With r2SCAN meta-GGA, we obtain for TiGaO₃ in #161 a theoretical energy gap of 0.00 eV.
Calculations on MnIr₄Ge₆ in #121 with SevenNet-l3i5 (machine-learned potential) (remark: not the ground state) yield an E_f of -0.23 eV per atom.
Calculations on In₄Al₃As₄P₃ in #160 with r2SCAN meta-GGA yield an electron band mass of 0.09 mₑ.
Calculations on Al in Fm-3m with r2SCAN+rVV10 yield a volume per atom of 15.8 Å3/atom. In experiments on Al (Fm-3m), the volume is 16.41 Å³/atom (diffraction).
With r2SCAN meta-GGA, we obtain for Ca₂Au₃As₄ in #99 an E_f of -0.48 eV per atom.
With r2SCAN meta-GGA, we obtain for WCoPt₂ in #139 (spins ferromagnetic) a DOS within ~0.4 eV of EF of 0.925 states/eV per atom, a spin polarization near the Fermi level of -41.72 % and a largest single-site spin moment (m_max) of 1.571 μ_B.
Calculations on Ti₃Ta₂NbGe₄ in #38 (+1% biaxial strain in the (001) plane) with SOGGA yield a DOS within ~0.2 eV of EF of 0.367 states/eV per atom.
With DFT (PBEsol), we obtain for AgVI4 in C2 (remark: doubtful) a hole eff. mass (directional harmonic avg.) of 1.886 mₑ.
Calculations on LiCa₅Zn₅Sn in #44 with r2SCAN+D3(BJ)-ATM (remark: doubtful: it includes the strain energy of another functional's geometry) yield an E_f of -0.29 eV per atom.
Calculations on Au₇Al₃ in #12 with DFT (PBEsol) (remark: doubtful) yield a mean nearest-neighbour distance of 2.600 angstrom, a lattice parameter b of 4.260 angstrom and a conventional-cell β of 98.18 °.
Calculations on ZrSiC2 in P-4m2 with r2SCAN meta-GGA yield a volume per atom of 13.3 Å3/atom.
With PBEsol+DMFT, we obtain for TaMoN in P4/nmm (at 3 GPa) a theoretical energy gap of 0.00 eV.
Calculations on AuGa2 in Cmce with BEEF-vdW yield a theoretical energy gap of 0.00 eV. Experimentally, AuGa2 (CaF2 type, Fm-3m) has a band gap of 0 eV (a metal, no gap).
With r2SCAN meta-GGA, we obtain for Nb₅CrC₃N₃ in #156 a crystal density of 7.683 g/cm3, a mean nearest-neighbour distance of 2.188 angstrom, an a of 2.960 angstrom, a c-axis lattice parameter of 16.94 angstrom and a Cr-site bond length averaged over the 6 nearest neighbours of 2.116 angstrom.
Calculations on TiVSn2S8 in P-3m1 with r2SCAN meta-GGA yield a DOS within ~0.4 eV of EF of 0.244 states/eV per atom, a spin polarization near the Fermi level of 71.53 % and a largest single-site spin moment (m_max) of 1.266 μ_B.
Calculations on MoRh₂ in #139 with TM yield a DOS within ~0.2 eV of EF of 0.827 states/eV per atom and a mean Fermi velocity ⟨vF⟩ of 5.195 10⁵ m/s.
With MACE-MPA-0 (machine-learned potential), we obtain for Fe₇Si₂O₁₂ in #15 (remark: doubtful; without LO-TO splitting) a highest phonon wavenumber at q = 0 (without LO–TO splitting) of 761 cm^-1.
Calculations on Cu₃TeO₃F₃ in #146 with r2SCAN+rVV10 yield an E_f of -1.21 eV per atom.
Calculations on LiTaO2 in P63/mmc with DFT (PBEsol) yield a theoretical energy gap of 1.90 eV.
Calculations on TaRh in #123 with PET-OMat-S (machine-learned potential) yield an E_f of -0.47 eV per atom.
With HSE06 hybrid DFT, we obtain for Sn₂HgBi₂ in #139 an E_f of 0.13 eV per atom.
With r2SCAN meta-GGA, we obtain for LiVPO₅ in #39 a largest single-site spin moment (m_max) of 1.025 μ_B and a total-energy difference E − E_Pnma of 42.04 meV atom⁻¹.
Calculations on titanium dioxide-II with MS1 yield an E_f of -3.22 eV per atom. Experiment gives TiO2 (phase not stated) a formation enthalpy of -939.7 kJ/mol, or -3.246 eV/atom (298.15 K).
With PET-OMat-S (machine-learned potential), we obtain for CaMoN₂ in #59 an incompressibility of 151 GPa.
With HSE06+D3, we obtain for C₆H₁₄N₂ in #14 (+0.75% biaxial strain in the (001) plane) an a of 5.773 angstrom, a lattice parameter b of 10.88 angstrom, a c-axis lattice parameter of 5.447 angstrom, a crystal density of 1.122 g/cm3, a mean nearest-neighbour distance of 1.128 angstrom and a distance from carbon to the closest atom in its first coordination shell of 1.091 angstrom.
Calculations on TiNbNi₂Cu₂ in #164 with DFT (PBEsol) yield an E_f of -0.15 eV per atom.
Calculations on Cs₂KCrBrCl₅ in #107 with PBEsol+DMFT yield a largest long-lived d-shell local moment in the paramagnetic state of 3.063 μ_B and a highest instantaneous on-site magnetic moment of the d electrons of 3.222 μ_B.
Calculations on FePtCu in #44 (spins parallel) with WC yield a net magnetic moment μ of 1.10 μB/atom.
With rigid-ion Morse (force field), we obtain for LiNbO3-type MgTiO3 in R3c a volume per atom of 10.3 Å3/atom. When MgTiO3 (R-3) is measured, the volume is 10.25 Å³/atom (diffraction).
Calculations on Cu₂AlBS₄ in #5 with DSH yield a theoretical energy gap of 3.53 eV.
With AM05, we obtain for Sn2Te in P63/mmc a volume per atom of 29.7 Å3/atom.
Calculations on CuAg₃V₄O₁₂ in #71 (-3% biaxial strain in the (001) plane) with CHGNet 0.3.0 (machine-learned potential) yield a volume per atom of 10.4 Å3/atom.